DFT results

In the lab, CaIn2O4 (orthorhombic, Pnma) shows a band gap of 3.88 eV (powder, diffuse reflectance). According to DFT (r2SCAN), CaIn2O4 [Cmcm] has a calculated electronic band gap of 2.4 eV.

According to PET-OMAD-S (machine-learned potential), K2Sb2STe2Se [P1] has a mean atomic volume of 34 Å^3/atom.

According to DFT-PBEsol, trigonal MgZn5S4Se2 [#156] has an elastic tensor component C13 of 41.70 GPa, an elastic tensor component C33 of 130.7 GPa, an elastic tensor component C44 of 22.26 GPa, a Poisson's ratio (Voigt–Reuss–Hill average) of 0.321, a polycrystalline longitudinal elastic wave velocity vl of 5.011 km s⁻¹ and a transverse acoustic velocity vT in polycrystalline form of 2.575 km s⁻¹.

At the DFT-PBEsol level, tetragonal titanium cobalt germanide (TiCo4Ge3) [#139] (remark: without LO-TO splitting) shows an ω_max(Γ) of 278 cm⁻¹.

At the optB88-vdW level, rhombohedral GaSb3Se4Te2 [#160] (biaxially strained by +0.8% in the (0001) plane) shows a calculated electronic band gap of 0.0 eV.

According to MS-PBEl, cubic scandium niobium oxide (Sc3NbO) [#221] has a mean atomic volume of 18 Å^3/atom.

According to DFT (r2SCAN), cubic sodium silver hafnium sulfide (NaAg3HfS4) [#215] (sheared by +1.12% between the [001] and [110] axes) has an ε(0) of 7.

At the DFT-PBEsol level, Zr2NbC2 [C2/c] shows an intrinsic resistivity at 300 K of 26 μΩ-cm.

According to WC, cubic calcium indium selenide (CaIn2Se4) [#227] (remark: doubtful: it includes the strain energy of another functional's geometry) has a formation energy of -0.8 eV atom⁻¹.

At the BLYP level, hexagonal Ti6CSb2 [#189] shows a DOS within ~0.2 eV of EF of 0.977 states/eV per atom.

According to DFT (LDA), rhombohedral scandium indium aluminum nitride (ScInAl2N4) [#160] has an electron band mass of 0.56 mₑ.

At the DFT (r2SCAN) level, cubic YRhCuZn intermetallic [#216] (using the YRhPdZn cell parameters) shows an average distance from each atom to its closest neighbor of 2.804 angstrom and an average Cu-site bond length (8 nearest neighbors) of 2.804 angstrom.